Calculated properties

* zinc aluminum selenide in No. 227: r²SCAN+rVV10 V/N 21 Å3/atom [measured: ZnAl2Se4 (I-4): volume 23.58 Å³/atom (diffraction)]
* Sr7Mg16CrO24 in Cm: r²SCAN theoretical density 4.09 g/cm3, energy relative to the most stable decomposition products 117 meV atom⁻¹, cohesive energy per atom 5.15 eV atom⁻¹
* stannite Cu2ZnGeS4 in I-42m: r²SCAN V/N 19 Å3/atom
* LaCuAl3 in I4mm, (112) surface: r²SCAN γ_surf 1.3 J m-2
* Ti-Ta-Ir compound Ti4TaIr in No. 12, (21-1) surface: r²SCAN work function φ 3.6 eV
* TlBO3 in No. 167: HSE06 computed smallest valence-to-conduction band separation at the same k-point 2.87 eV
* Hf4BN2 in No. 12, (001) surface: the study of adsorption in HSE06 (starting from r²SCAN's structures) HSE06 adsorption energy of H -1.483 eV
* Zr5ZnSb3 in P63/mcm: r²SCAN V/N 21 Å3/atom
* SbO(PO4) in No. 15, (110) surface: r²SCAN γ_surf 1.0 J m-2
* Ti4MoC5 in I4/m: r²SCAN bulk elastic modulus 285 GPa
* scandium indium telluride (ScInTe3) in No. 36, (010) surface: r²SCAN+rVV10 γ_surf 0.1 J m-2
* SrSc2O4 in Pnma, (100) surface: r²SCAN ionization potential 3.5 eV